Computed values

## half-Heusler yttrium platinum antimonide
GGA-PBEsol results
Poisson's ratio (Hill): 0.292
aggregate compressional wave velocity VP: 4.325 km s⁻¹
transverse elastic wave velocity in the polycrystal: 2.342 km s⁻¹
Debye temperature from elastic constants: 272.9 K
observed: longitudinal speed of sound 4.409 km/s (polycrystal, 92.4% dense, ultrasonic pulse echo), transverse speed of sound 2.512 km/s (polycrystal, 92.4% dense, ultrasonic pulse echo), Debye temperature 283 K (polycrystal, 92.4% dense, from elastic constants, from ultrasonic pulse-echo speeds of sound)

## GaAl4As2P3 (I-4m2)
PET-OMAD-S (machine-learned potential) results
remark: without LO-TO splitting
highest phonon wavenumber at q = 0 (without LO–TO splitting): 450 cm⁻¹

## trigonal PdTe2 (palladium ditelluride) (P-3m1, no. 164), under uniaxial strain of +1% in the [11-20] direction
MS1 results
DOS within ~0.2 eV of EF: 0.463 states/eV per atom
Fermi velocity averaged over the Fermi surface: 6.695 10⁵ m/s
total energy per atom referenced to zero strain: 0.639 meV atom⁻¹
uniaxial tensile stress (negative in compression): 0.901 GPa

## trigonal BeZn3Se4 (P3m1, no. 156)
r²SCAN results
lowest optical-branch frequency at the BZ center (negative for an imaginary mode): 46.73 cm⁻¹
direction-averaged lattice contribution to the thermal conductivity at room temperature: 14.51 W/(m·K)
in-plane (⊥ c) lattice thermal conductivity at room temperature: 15.54 W/(m·K)
c-axis κ_lat at room temperature: 12.44 W/(m·K)
κl,avg (300 K, no isotope scattering): 15.22 W/(m·K)

## Mg4Se3Te (Cm), -1% uniaxial strain along [010]
PET-OMAD-S (machine-learned potential) results
atomic volume: 27.7 Å^3/atom

## FeAsS (P21/c), at 3 GPa
PET-OMAD-S (machine-learned potential) results
polycrystalline shear modulus in the Voigt-Reuss-Hill approximation: 115.4 GPa
Young's modulus (Voigt–Reuss–Hill average): 279.6 GPa
Poisson's ratio (Hill): 0.212
aggregate compressional wave velocity VP: 6.910 km s⁻¹
transverse elastic wave velocity in the polycrystal: 4.178 km s⁻¹
Debye temperature from elastic constants: 575.5 K

## tetragonal FeCoS2 (P-4m2, no. 115)
DFT-LDA results
DOS within ~0.4 eV of EF: 0.508 states/eV per atom
mixing energy relative to FeS and CoS in the P4/nmm structure: -45.75 meV atom⁻¹

## KCoO2 (P4/nmm), -2% biaxial strain in the (001) plane
r²SCAN+rVV10 results
remark: not the ground state
atomic volume: 13.8 Å^3/atom
observed: unstrained KCoO2 (P4/nmm): volume 14.36 Å³/atom (diffraction)

## tetragonal Ca3PIBr2 (P4/mmm, no. 123), with the lattice vectors of Ca3AsIBr2
optB88-vdW results
theoretical min. direct gap: 1.437 eV

## tetragonal BaCu2As2 (P4/mmm, no. 123)
r²SCAN results
remark: doubtful: two programs disagree under PBEsol
c-axis resistivity–mean free path product: 21.17 10⁻¹⁶ Ω m²

## orthorhombic MgIr3 (Imm2, no. 44)
MACE-MPA-0 (machine-learned potential) results
atomic volume: 14.7 Å^3/atom

## LiScPtSi (F-43m), -1% biaxial strain in the (001) plane
PBEsol on HSE06 bands with spin–orbit coupling results
direction-averaged μe at room temperature: 58.18 cm²/Vs
electron mobility (strain-plane average, 300 K): 67.63 cm²/Vs
μe at room temperature (⊥ strained plane): 39.28 cm²/Vs

## IrPdCuAl (F-43m), +1% uniaxial strain along [110]
r²SCAN results
remark: without LO-TO splitting
highest phonon wavenumber at q = 0 (without LO–TO splitting): 300 cm⁻¹

## NiPtPb2 (P-3m1)
SevenNet-0 (machine-learned potential) results
lowest optical-branch frequency at the BZ center (negative for an imaginary mode): 77.64 cm⁻¹

## trigonal CaSnF6 (P312, no. 149), at a pressure of 8 GPa
DFT-LDA results
atomic volume: 12.3 Å^3/atom

## cubic Ca4Pt (Pm-3m, no. 221)
vdW-DF3-opt2 results
lowest optical-branch frequency at the BZ center (negative for an imaginary mode): 56.30 cm⁻¹